Q: What does DFT-PBEsol give for Ca2La2AlSi3 (space group Imm2)?
A: The average energy of a set of vacancies is 1.85 eV.

Q: What does r2SCAN+rVV10 give for SiTe2 (silicon ditelluride) (space group I-43m) (spin polarisation off)?
A: The enthalpy of formation is -0.01 eV atom⁻¹.

Q: What does DFT (r2SCAN) give for Ba2Mg2Zn2B3As4N3 (space group P-1)?
A: The ρ_calc is 4.37 g cm⁻³, the formation energy ΔE_cp relative to the most competing phases is 49 meV/atom and the E_coh per atom is 4.52 eV atom⁻¹.

Q: What does hybrid DFT (HSE06) give for orthorhombic perovskite lanthanum manganese oxide?
A: The average volume per atom is 12.3 Å³ per atom.
Experimentally, LaMnO3 (Pnma) has a volume of 12.24 Å³/atom (298 K, diffraction).